DFT results

[r2SCAN] tetragonal Fe4Ir (I4/m): E_form = -0.1 eV per atom
[vdW-DF-cx] rhombohedral SiS2 (silicon disulfide) (R-3m): atomic volume = 18 Å³/atom; vs observed: SiS2 (I-42d): volume = 21.34 Å³/atom (diffraction)
[r2SCAN+rVV10] triclinic Si2Bi2Se (P-1): atomic volume = 29 Å³/atom
[r2SCAN] hexagonal ZrO2 (zirconium dioxide) (P63/mmc): atomic volume = 10 Å³/atom; vs observed: ZrO2 (P21/c): volume = 11.70 Å³/atom (diffraction)
[r2SCAN] monoclinic CuHgFeS3 (C2): magnetic moment = 0.0 Bohr magnetons per atom
[r2SCAN+rVV10] trigonal MnSc2HfSe6 (P-31c): E_form = -1.6 eV per atom
[r2SCAN+rVV10] TlCd5O(OH)6F5 (Pm), (010) surface: E_surf = 0.9 J m⁻²
[r2SCAN] orthorhombic Ag2Al (Immm), ISPIN = 1: atomic volume = 16 Å³/atom
[r2SCAN] rhombohedral Zn3MoO6 (R3): density = 5.82 g/cm3, E_hull (compound itself excluded from the hull) = 118 meV per atom, atomisation energy per atom = 4.44 eV per atom
[r2SCAN] rhombohedral BiOF (bismuth oxyfluoride) (R3): density = 6.13 g/cm3, E_hull (compound itself excluded from the hull) = 208 meV per atom, atomisation energy per atom = 3.74 eV per atom; vs observed: BiOF (E0_1 type, P4/nmm): density = 9.1 g/cm³
[r2SCAN+U] monoclinic CsFeO2 (C2): E_form = -1.6 eV per atom
[G0W0 with spin-orbit coupling] AsS2 (P21): calculated band gap Eg = 2.4 eV
[r2SCAN] (111)-oriented monoclinic Ca2Ru3O8 surface (C2/m): E_surf = 1.0 J m⁻²
[r2SCAN] orthorhombic PrCd3O5 (Cmcm) (remark: 4f moments left out; the magnetic order is undecided): maximum local moment m_max = 0.22 μB, magnetization = 0.09 T, magnitude of the spin polarisation of the Fermi-level density of states = 80 %, energy by which FM order is favored over the best competing order = 3 meV per magnetic atom
[r2SCAN+rVV10] orthorhombic Ca2PbTe3 (Immm): compression modulus = 43 GPa
[r2SCAN] hexagonal BaZnGe (P63/mmc): E_form = -0.6 eV per atom
[r2SCAN] hexagonal RuB3 (P-6m2): E_form = -0.2 eV per atom
[r2SCAN] cubic Fe3AlN4 (P-43m): magnetic moment = 0.0 Bohr magnetons per atom
[r2SCAN] orthorhombic Ba2CuCoN2 (Pbcm): maximum local moment m_max = 1.47 μB, magnetization = 0.00 T, energy by which FM order is favored over the best competing order = -35 meV per magnetic atom
[r2SCAN] La3Nb2Ge2 (Cmmm): atomic volume = 26 Å³/atom
[r2SCAN+rVV10] rhombohedral BiZn2Mn2AlTe4 (R3m): atomic volume = 30 Å³/atom
[r2SCAN+U] monoclinic Na2CrCl4 (P21/c): energy by which the lowest altermagnetic ordering is favored over its best non-AM competitor = -2.2 meV per magnetic atom
[r2SCAN] orthorhombic Ti6Ge5 (Ibam): magnetic moment = 0.0 Bohr magnetons per atom
[r2SCAN+rVV10] monoclinic Ni4Co3V9B18N18Cl32 (Cm) (remark: the magnetic order is undecided): magnetic moment = 0.1 Bohr magnetons per atom
[r2SCAN] orthorhombic WFe (Cmmm): G = 110 GPa, modulus of elasticity = 285 GPa
[r2SCAN+U] InTiO3 (P-3): E_form = -2.6 eV per atom
[r2SCAN] tetragonal Hf3Co4Pd2In3 (I4/mmm): E_form = -0.5 eV per atom
[r2SCAN] tetragonal Ti2Fe4GeSb (P4/mmm): magnetic moment = 0.0 Bohr magnetons per atom
[PBEsol] tetragonal Ca2NiCoN2 (P42/mnm): E_form = -0.7 eV per atom
[r2SCAN+rVV10] GeSeS (R-3m): E_form = -0.2 eV per atom
[r2SCAN+rVV10] monoclinic GeTaSe4 (C2/m): magnetic moment = 0.0 Bohr magnetons per atom
[r2SCAN+rVV10] PtSe (P42/mmc), no spin: atomic volume = 21 Å³/atom